Calculated properties

Task: estimate the GGA-PBEsol result for TaTiZr4N6 (space group Amm2) (under biaxial strain of +1% in the (100) plane).
Answer: mean atomic volume 11.3 Å3/atom

Q: What does GGA-PBEsol give for GaIn3O (space group Pm-3m)?
A: The DOS within ~0.2 eV of EF is 0.582 states/eV per atom, the c11 is 50.00 GPa, the c12 is 52.91 GPa and the c44 is -9.55 GPa.

Task: estimate the PBEsol+DMFT result for NiAs-type molybdenum mononitride (space group P63/mmc).
Answer: largest screened d-shell local moment in the paramagnetic phase 0.090 μ_B, max. d-shell μ_inst 1.662 μ_B and QP mass enhancement 1.123

Q: What does GGA-PBEsol give for ordered Co3Al2.5Ga1.5 (space group Pm)?
A: The DOS within ~0.4 eV of EF is 0.705 states/eV per atom.

Q: What does OFR2 give for Zn5Au (space group Cmmm)?
A: The R at 589 nm is 84.39 %, the refractive index at a wavelength of 589 nm is 1.304, the absorption index k at 589 nm is 5.302, the refractive index at a wavelength of 193 nm is 0.656 and the absorption index k at 193 nm is 1.751.

Q: What does SevenNet-0 (machine-learned potential) give for RbSbV2O6 (space group I-42m) (at 9 GPa)?
A: The mean atomic volume is 11.3 Å3/atom.

Q: What does MACE-MPA-0 (machine-learned potential) give for Pt5PdFe3Mn (space group Pmm2) (remark: not the ground state)?
A: The mean atomic volume is 14.6 Å3/atom.

Task: estimate the r²SCAN result for PtCo5Mn2 (space group P4mm) (under biaxial strain of +1% in the (110) plane).
Answer: DOS within ~0.2 eV of EF 0.653 states/eV per atom, spin polarisation in the vicinity of the Fermi level -55.86 % and highest spin magnetic moment among all atomic sites 3.670 μ_B

Q: What does r²SCAN give for Cr2TiHf3Si4 (space group Amm2) (under uniaxial strain of +2% in the [100] direction)?
A: The mean atomic volume is 15.6 Å3/atom.

Task: estimate the r²SCAN result for Ga2Hg2Y (space group I4/mmm).
Answer: enthalpy of formation -0.26 eV atom⁻¹

Q: What does GGA-PBEsol give for MoPO5 (space group C2/c) (at 8 GPa)?
A: The mean atomic volume is 11.0 Å3/atom.
As measured, MoPO5 (Cc) at ambient pressure has a volume of 12.23 Å³/atom (300 K, diffraction).

Q: What does r²SCAN give for SnGaInPt3La3 (space group Pm) (under biaxial strain of -4.5% in the (100) plane)?
A: The calculated VBM–CBM gap is 0.00 eV.

Task: estimate the r²SCAN result for Al3AuTi4 (space group P4/mmm).
Answer: enthalpy of formation -0.45 eV atom⁻¹

Task: estimate the r²SCAN result for Fe2Co2Cu5Au3 (space group Cm) (-0.5% biaxial strain in the (001) plane).
Answer: DOS within ~0.4 eV of EF 0.525 states/eV per atom, spin polarisation in the vicinity of the Fermi level -48.98 %, highest spin magnetic moment among all atomic sites 3.154 μ_B, elastic strain energy 0.232 meV/atom and average of the two in-plane principal stresses (tension taken as positive) -0.488 GPa

Q: What does TASK give for Sn2ZnFeO6 (space group R3)?
A: The total magnetic moment per atom is 0.41 μB per atom.

Q: What does HSE12 give for potassium cyanide (space group R3m)?
A: The calculated VBM–CBM gap is 7.27 eV.

Task: estimate the MACE-MPA-0 (machine-learned potential) result for Pd3EuB (space group Pm-3m).
Answer: mean atomic volume 16.5 Å3/atom
Experimentally, it has a volume of 14.78 Å³/atom (diffraction).

Task: estimate the rVV10 result for C23H11F5O2S2 (space group P-1) (at 1.5 GPa).
Answer: longest C–X distance (X = first-shell neighbor) 1.525 Å and relative volume variation -7.380 %

Q: What does OFR2 give for W2Mn3Co (space group R-3m) (remark: doubtful: it includes the strain energy of another functional's geometry)?
A: The enthalpy of formation is -0.06 eV atom⁻¹.

Task: estimate the PET-OMat-S (machine-learned potential) result for Au7Pt3 (space group Amm2).
Answer: minimum optical phonon frequency ω_min at the Γ point (imaginary modes negative) 45.14 cm-1

Q: What does r²SCAN give for AlPt5 (space group P4/mmm)?
A: The minimum optical phonon frequency ω_min at the Γ point (imaginary modes negative) is 47.27 cm-1.

Q: What does WC give for CaSb (space group P63/mmc) (remark: doubtful: the k-mesh, or the interpolation on it, may be too coarse)?
A: The mean atomic volume is 31.5 Å3/atom.

Task: estimate the PET-OMat-S (machine-learned potential) result for bismuth niobate (space group P-1) (under biaxial strain of +1% in the (010) plane).
Answer: elastic strain energy 1.252 meV/atom and average of the two in-plane principal stresses (tension taken as positive) 1.405 GPa

Q: What does BEEF-vdW give for InNi2PdSb (space group P3m1)?
A: The enthalpy of formation is -0.23 eV atom⁻¹.